Calculations on copper replacing iridium in rhombohedral IrRu5 in R32 (1 in 4) with r2SCAN yield a unit-cell parameter a of 4.690 angstrom, a lattice parameter c of 12.84 angstrom, a mean distance between the dopant and its 12 nearest neighbours of 2.675 angstrom and an atomic volume change ΔΩ/Ω0 of -0.580 %. With PET-MAD-S 1.6 (machine-learned potential), we obtain for monoclinic ordered Ge1.5SnSi0.5N4 in Pm an average volume per atom of 13.3 A^3/atom. Calculations on bromine replacing selenium (site 1 of 2) in orthorhombic LGSe (1 in 16) with PBEsol+D3(BJ) yield a total spin moment per cell of 0.972 μB and a largest on-site spin moment of 0.310 μB. Calculations on a two-dimensional crystal of ordered GaSe0.5S0.5 with HSE06 yield a calculated largest gap near EF of 2.918 eV and a calculated E_gap (HOMO-LUMO) of 2.918 eV. Calculations on trigonal Ta2HfC3 in P-3m1 with WC (remark: doubtful: it includes the strain energy of another functional's geometry) yield a formation enthalpy of -0.88 eV per atom. With MACE-MPA-0 (machine-learned potential), we obtain for monoclinic In3NP2 in Pm an average volume per atom of 22.4 A^3/atom. Calculations on the (100) face of tetragonal In3P2Sb in I-4m2 (4.4 Å film) with PBE yield a VBM depth below vacuum of 4.72 eV. With r2SCAN, we obtain for a (001)-oriented film of chromium monoboride (about 9 Å thick, with Nb for the outermost Cr) a calculated E_gap of 0.00 eV. With PBE, we obtain for a two-dimensional crystal of monoclinic ordered WS1.5Se0.5 in Cm (3 layers) a calculated E_gap of 0.66 eV. With rev-vdW-DF2, we obtain for Hg substituting for Ga in TiCu6Ga in P4/mmm (1 in 4) (remark: doubtful: it includes the strain energy of another functional's geometry) a substitution energy E_sub of 0.86 eV. With r2SCAN+D3(BJ), we obtain for the (111) face of antifluorite lithium telluride (11.3 Å film) (remark: doubtful: it includes the strain energy of another functional's geometry) a surface energy γ of 0.38 J/m2. With PBE+D3(BJ), we obtain for a neutral vacant molybdenum site in hexagonal SnMo2NbS8 in P-6m2 (36-atom cell) a near-Fermi-level density of states (DOS, window half-width ≈ 0.4 eV) of 0.385 states/eV per atom. With r2SCAN+D3(BJ), we obtain for a two-dimensional crystal of rhombohedral bismuth triiodide in R-3 (3 layers) a calculated E_gap of 2.75 eV. As measured, BiI3 (6-layer polytype, R-3) has a band gap of 2.8 eV (film, 1 layer, scanning tunnelling spectroscopy). With LDA, we obtain for a neutral vacant gallium site (next to 3 As and 1 P) in monoclinic ordered In0.6Ga0.4P0.6As0.4 in Cm (30-atom cell) a calculated E_gap (HOMO-LUMO) of 0.000 eV. With PBEsol, we obtain for the (100) face of orthorhombic WTaO4 in Cmmm (7.0 Å film) a mean nearest-neighbor separation of 1.957 angstrom, a slab thickness between the outermost nuclei of 6.853 angstrom and a shortest interatomic distance d_min of 1.895 angstrom. With PBEsol, we obtain for the (11-20) face of rhombohedral CuLiHBr in R3m (5.6 Å film) a VBM depth below vacuum of 5.16 eV.